Calculations on Al3Hf3C5 (P63/mmc, #194) with GGA-PBEsol yield a bulk modulus of 211 GPa. Calculations on MgCa18Sr8O27 (R-3m, #166) with r²SCAN yield a bulk modulus of 109 GPa. Calculations on ε-InSe (P-6m2) with r2SCAN+rVV10 yield a bulk modulus of 28 GPa. In the lab, InSe (3-layer polytype, R3m) shows a bulk modulus of 35 GPa (ultrasonic measurement). With r²SCAN, we obtain for Pt2Tl2O7 (Fd-3m, #227) a bulk modulus of 199 GPa.